Computed values

Pd<sub>8</sub>LuLa<sub>3</sub>Cd<sub>4</sub> in No. 166 by PET-OMat-S (machine-learned potential) => bulk modulus 70 GPa
Cd3Hg2Zn3S8 in P3m1, -0.5% uniaxial strain along [0001] by r2SCAN meta-GGA => electron effective mass 0.14 m_e
CoRu<sub>2</sub>Mn in No. 139 by SevenNet-l3i5 (machine-learned potential) (remark: not the ground state) => volume 12.5 Å³/atom
HNiS<sub>2</sub> in No. 31 by LAK => calculated band gap 0.00 eV
CsH3Cu2S2O10 in C2/m by AM05 => formation energy -1.17 eV/atom
LaMnO<sub>3</sub> (lanthanum manganite) in No. 148 by r2SCAN meta-GGA (remark: not the ground state) => largest spin moment on one atom 4.323 μB [measured: LaMnO3 (perovskite, Pnma): ordered moment = 3.9 μB (for Mn)]
Cu<sub>3</sub>Mo<sub>4</sub>O<sub>12</sub> in No. 204 by BEEF-vdW => calculated band gap 0.00 eV
rhombohedral LaGaO3 in R-3c by DFT (PBEsol) (remark: without LO-TO splitting) => highest zone-center phonon 696 cm-1
PtV<sub>8</sub> in No. 139 by DFT (PBEsol) => density of states within about 0.2 eV of the Fermi level 1.011 states/eV per atom, shear modulus (Hill average) 73.66 GPa, Young's modulus (Hill average) 198.4 GPa, elastic constant C11 345.4 GPa, elastic constant C12 153.0 GPa, elastic constant C13 161.8 GPa
C<sub>10</sub>H<sub>9</sub>N<sub>3</sub> in No. 2 by HSE06+D3 => volume 10.0 Å³/atom [measured: volume = 10.40 Å³/atom (200 K, diffraction)]
Li2SiO3 in Cmc21, +1.2% uniaxial strain along [010] by DFT (PBEsol) => static dielectric constant 6.4 [measured: unstrained Li2SiO3 (Cmc21): static permittivity = 6.7 (1 kHz to 10 MHz)]
TiZr<sub>4</sub>ScGe<sub>4</sub> in No. 83 by SevenNet-l3i5 (machine-learned potential) => shear modulus (Hill average) 46.21 GPa, Young's modulus (Hill average) 123.2 GPa, elastic constant C11 179.4 GPa, elastic constant C12 93.82 GPa, elastic constant C13 95.65 GPa, elastic constant C33 174.2 GPa
MnRb<sub>2</sub>Br<sub>4</sub> in No. 139, using the Rb<sub>2</sub>MnCl<sub>4</sub> cell parameters by DFT-LDA => magnetic moment 0.67 μB/atom
Zn<sub>3</sub>MgSe<sub>2</sub>Te<sub>2</sub> in No. 25 by PET-OMat-S+D3(BJ) (machine-learned potential) => formation energy -0.62 eV/atom
Ag<sub>2</sub>Pd<sub>5</sub>Mg in No. 139 by DFT (PBEsol) => elastic constant C33 193.3 GPa, elastic constant C44 79.61 GPa, Poisson's ratio (Hill average) 0.350, longitudinal speed of sound in a polycrystal 4.605 km/s, transverse speed of sound in a polycrystal 2.211 km/s, elastic Debye temperature 298.7 K
In<sub>2</sub>SnGeP<sub>4</sub> in No. 42, (001) biaxial strain, ε = +3% by mBEEF => density of states within about 0.2 eV of the Fermi level 0.092 states/eV per atom
AlCuSSe in No. 7, P1 site ordering, fraction of unlike pairs = 50% by DFT (PBEsol) (remark: doubtful: it relaxed to a cell whose proportions differ from the given one's by over 8%) => formation energy -0.71 eV/atom
ZnMgSe<sub>2</sub> in No. 123 by SevenNet-0 (machine-learned potential) => bulk modulus 67 GPa
InBiTe<sub>3</sub> in No. 160 by RPA@r²SCAN => formation energy -0.29 eV/atom
HgK<sub>2</sub>Cs<sub>2</sub>Sb<sub>2</sub> in No. 166 by DFT-LDA => volume 44.5 Å³/atom
antiperovskite InTi<sub>3</sub>N, -2.4% uniaxial strain parallel to [001] by WC => energy relative to the unstrained cell 1.376 meV/atom, uniaxial stress, positive in tension -2.332 GPa
MoAl<sub>3</sub>C<sub>4</sub> in No. 166, using the Ti<sub>3</sub>MoC<sub>4</sub> cell parameters by BEEF-vdW => density of states within about 0.2 eV of the Fermi level 0.421 states/eV per atom
Ga<sub>2</sub>Sr<sub>2</sub>O<sub>5</sub> in No. 71 by DFT (PBEsol) (remark: doubtful) => hole mass (harmonic mean over directions) 1.791 m_e
Co4NiVS8 in R3m by MACE-MPA-0 (machine-learned potential) => lowest optical phonon at the zone centre (negative if imaginary) 104.3 cm⁻¹
Sn<sub>2</sub>LiLu in No. 129 by HSE06 hybrid DFT => lowest optical phonon at the zone centre (negative if imaginary) 44.26 cm⁻¹
AlIn<sub>2</sub>N<sub>3</sub> in No. 156 by PET-MAD-S 1.6 (machine-learned potential) => volume 13.8 Å³/atom
chalcopyrite zinc tin arsenide, (001) biaxial strain, ε = +1.5% by N12 => calculated band gap 0.00 eV [measured: unstrained ZnSnAs2 (I-42d): band gap = 0.73 eV]
ZrHfSi in I4/mmm, on the lattice of ZrTiSi by TM => density of states within about 0.2 eV of the Fermi level 0.514 states/eV per atom
BiBaSbO<sub>6</sub> in No. 149, using the BaBiAsO<sub>6</sub> cell parameters by DD-r²SCANH => calculated band gap 4.98 eV
HI (hydrogen iodide) in No. 62 by r²SCAN+D3(BJ) => volume 28.5 Å³/atom [measured: HI (C2/c): volume = 28.91 Å³/atom (diffraction)]
ZnCdNi<sub>2</sub>Se<sub>4</sub> in No. 121 by PET-OMat-S (machine-learned potential) => formation energy -0.33 eV/atom
InGa4N5 in Cm, at 1.5 GPa by HSE06 hybrid DFT => calculated band gap 2.26 eV [measured: In0.20Ga0.80N (alloy, P63mc): band gap = 2.4 eV (film, 298 K, n-type, corrected for Fermi energy using interpolated electron mass, resonant Raman scattering)]